Computed values

[HSE] Sc8In2AlGa [Imm2]: density of states within about 0.4 eV of the Fermi level = 0.854 states/eV per atom, shear modulus (Hill average) = 43.70 GPa, Young's modulus (Hill average) = 109.4 GPa, highest zone-centre vibration of the computed cell = 275.8 cm⁻¹, energy of mixing from Sc4InAl and Sc4InGa in the P-6m2 structure = -2.913 meV/atom, Poisson's ratio (Hill average) = 0.252
[LDA] SrCaY2Au4Zn4 [C2/m], +2.4% biaxial strain in the (001) plane (remark: doubtful: the average over energy may be far from the value at the Fermi level itself, and can even change the other way): density of states within about 0.4 eV of the Fermi level = 0.624 states/eV per atom
[HSE] Mn₂NiPt₉ [P-3m1, trigonal], (0001)-plane biaxial strain: +2.4%: density of states within about 0.4 eV of the Fermi level = 0.584 states/eV per atom, spin polarisation near the Fermi level = -8.70 %, largest spin moment on one atom = 4.406 μB
[r2SCAN+rVV10] PtPdS₄ [P2₁/c, monoclinic], same cell size and shape as PtPdSe₄: density of states within about 0.4 eV of the Fermi level = 0.132 states/eV per atom
[r²SCAN] SrAgAuAl₃ [P6₃/mmc, hexagonal]: density of states within about 0.4 eV of the Fermi level = 0.285 states/eV per atom, highest zone-centre vibration of the computed cell = 363.6 cm⁻¹, energy of mixing from SrAg2Al3 and SrAu2Al3 in the P6/mmm structure = -0.134 meV/atom
[HSE] Pd₂B [I4/mcm, tetragonal]: density of states within about 0.4 eV of the Fermi level = 0.294 states/eV per atom, highest zone-centre vibration of the computed cell = 247.6 cm⁻¹
[r²SCAN] Sr₃Ag₂Zn [P2/m, monoclinic]: density of states within about 0.4 eV of the Fermi level = 0.731 states/eV per atom, highest zone-centre vibration of the computed cell = 125.8 cm⁻¹
[r2SCAN+D3(BJ)-ATM] TiNb₃Cu₂Al₆ [R3m, rhombohedral]: density of states within about 0.4 eV of the Fermi level = 0.450 states/eV per atom, energy of mixing from Nb2CuAl3 and Ti2CuAl3 in the R-3m structure = 8.063 meV/atom
[AM05] AlB2-type TiB2 [P6/mmm]: density of states within about 0.4 eV of the Fermi level = 0.135 states/eV per atom
[r²SCAN] BaCaMg₂ [C2/m, monoclinic]: density of states within about 0.4 eV of the Fermi level = 0.862 states/eV per atom
[r2SCAN+rVV10] NbF₄ (niobium tetrafluoride) [I4/mmm, tetragonal]: density of states within about 0.4 eV of the Fermi level = 0.527 states/eV per atom, highest zone-centre vibration of the computed cell = 643.6 cm⁻¹
[r2SCAN+rVV10] TiTe₂ (titanium ditelluride) [Fd-3m, cubic]: density of states within about 0.4 eV of the Fermi level = 0.443 states/eV per atom
[MGGAC] Mn3Pt [Pm-3m]: density of states within about 0.4 eV of the Fermi level = 1.024 states/eV per atom, spin polarisation near the Fermi level = 13.49 %, largest spin moment on one atom = 3.329 μB [experiment: ordered moment 3 μB (for Mn, give or take 0.3, at 77 K, by neutron diffraction, on a powder)]
[MGGAC] Hf₂GeC [P4/mmm, tetragonal]: density of states within about 0.4 eV of the Fermi level = 0.149 states/eV per atom
[optB88-vdW] Hf6Al3CN2 [C2/m]: density of states within about 0.4 eV of the Fermi level = 0.304 states/eV per atom
[mBEEF] WTiMo₂Te₈ [Pmm2, orthorhombic], at a pressure of 1.5 GPa: density of states within about 0.4 eV of the Fermi level = 0.412 states/eV per atom